{"formula": "TiNb2N3", "sg": "I4/mmm", "xc": "DFT (PBE)", "bulk modulus B [GPa]": 299}
{"formula": "NbW₂CN₂", "sg": "P3m1, no. 156", "xc": "PET-OMat-S (machine-learned potential)", "bulk modulus B [GPa]": 253}
{"formula": "ordered Sc₀.₅In₀.₅N", "sg": "C2/c, no. 15", "xc": "PET-MAD-S 1.6 (machine-learned potential)", "bulk modulus B [GPa]": 193}
{"formula": "Hg₄BeTe₅", "sg": "Imm2, no. 44", "xc": "MACE-MPA-0+D3(BJ) (machine-learned potential)", "bulk modulus B [GPa]": 43}
{"formula": "Ta2MoCo9", "sg": "R3m", "xc": "EAM (force field)", "bulk modulus B [GPa]": 195}
{"formula": "Ca2SO", "sg": "P4/mmm", "xc": "DFT (PBEsol)", "bulk modulus B [GPa]": 76}
{"formula": "Li₂Pt", "sg": "P6/mmm, no. 191", "xc": "DFT (LDA)", "bulk modulus B [GPa]": 79}
{"formula": "Ga5InP4As2", "sg": "Cm", "xc": "PET-OMat-S (machine-learned potential)", "bulk modulus B [GPa]": 66}
{"formula": "HgMg₂Te₃", "sg": "P3m1, no. 156", "xc": "DFT (PBEsol)", "bulk modulus B [GPa]": 38}
{"formula": "AgCoAl", "sg": "R3m, no. 160", "xc": "SevenNet-l3i5 (machine-learned potential)", "bulk modulus B [GPa]": 132}
{"formula": "InGaPSb", "sg": "R3m", "xc": "DFT (PBE)", "bulk modulus B [GPa]": 51}
{"formula": "rutile SnO₂", "sg": "P4₂/mnm, no. 136", "case": "initial structure: Imma", "xc": "MACE-MPA-0 (machine-learned potential)", "bulk modulus B [GPa]": 174, "experiment": "bulk modulus 205 GPa"}
{"formula": "BiGa3Al2N6", "sg": "P3m1", "xc": "PET-MAD-S 1.6 (machine-learned potential)", "bulk modulus B [GPa]": 166}
{"formula": "GeHf5N8", "sg": "I-4", "xc": "PET-OMat-S (machine-learned potential)", "bulk modulus B [GPa]": 109}
{"formula": "NbP", "sg": "I4₁md, no. 109", "xc": "SevenNet-l3i5 (machine-learned potential)", "bulk modulus B [GPa]": 193, "experiment": "bulk modulus 207 GPa (synchrotron XRD in a diamond anvil cell)"}
{"formula": "ordered Cd₀.₅Zn₀.₅Se", "sg": "R3m, no. 160", "xc": "PET-MAD-S 1.6 (machine-learned potential)", "bulk modulus B [GPa]": 53}
{"formula": "LiMg₂", "sg": "P-62m, no. 189", "xc": "DFT (PBEsol)", "bulk modulus B [GPa]": 30}
{"formula": "MgCu2TiO4", "sg": "P-6m2", "xc": "PET-OMat-S (machine-learned potential)", "bulk modulus B [GPa]": 135}
{"formula": "AlWCo₆", "sg": "P-6m2, no. 187", "xc": "PET-OMat-S (machine-learned potential)", "bulk modulus B [GPa]": 193}
{"formula": "L12 Pd₃Fe", "sg": "Pm-3m, no. 221", "xc": "DFT (PBEsol)", "bulk modulus B [GPa]": 200, "experiment": "bulk modulus 188 GPa (atomically ordered cubic (Cu3Au type), single crystal, high-pressure single-crystal neutron diffraction)"}
{"formula": "TiSi₂C₃", "sg": "I-4m2, no. 119", "xc": "DFT (PBE)", "bulk modulus B [GPa]": 191}
{"formula": "Rh", "sg": "Fm-3m, no. 225", "xc": "DFT (PBE)", "bulk modulus B [GPa]": 254, "experiment": "bulk modulus 269 GPa"}
{"formula": "Pb₂AlTaO₆", "sg": "P4/mmm, no. 123", "xc": "MACE-MPA-0 (machine-learned potential)", "bulk modulus B [GPa]": 170}
{"formula": "MoSSe", "sg": "P-6m2", "xc": "GFN1-xTB (tight binding)", "remark": "doubtful: it relaxed to a cell whose proportions differ from the given one's by over 8%", "bulk modulus B [GPa]": 49}
{"formula": "Fe", "sg": "Fm-3m, no. 225", "xc": "PET-OMat-S (machine-learned potential)", "bulk modulus B [GPa]": 108, "experiment": "Fe (bcc, Im-3m): bulk modulus 160 GPa"}
{"formula": "ReSTe", "sg": "P63mc", "xc": "vdW-DF", "bulk modulus B [GPa]": 22}
{"formula": "RhAgCd4", "sg": "I4/mmm", "xc": "MACE-MPA-0 (machine-learned potential)", "bulk modulus B [GPa]": 62}
{"formula": "Co₇Rh", "sg": "Amm2, no. 38", "xc": "MACE-MPA-0 (machine-learned potential)", "bulk modulus B [GPa]": 207}
{"formula": "ScYN2", "sg": "P3m1", "xc": "MACE-MPA-0 (machine-learned potential)", "remark": "doubtful", "bulk modulus B [GPa]": 134}
{"formula": "ordered Sn₀.₁₂₅Si₀.₈₇₅", "sg": "Pmm2, no. 25", "xc": "DFT (LDA)", "bulk modulus B [GPa]": 88}
{"formula": "Zr₃GeO₈", "sg": "C2/m, no. 12", "xc": "DFT (PBE)", "bulk modulus B [GPa]": 193}
{"formula": "HfZrC2", "sg": "P4/mmm", "xc": "MACE-MPA-0 (machine-learned potential)", "bulk modulus B [GPa]": 280}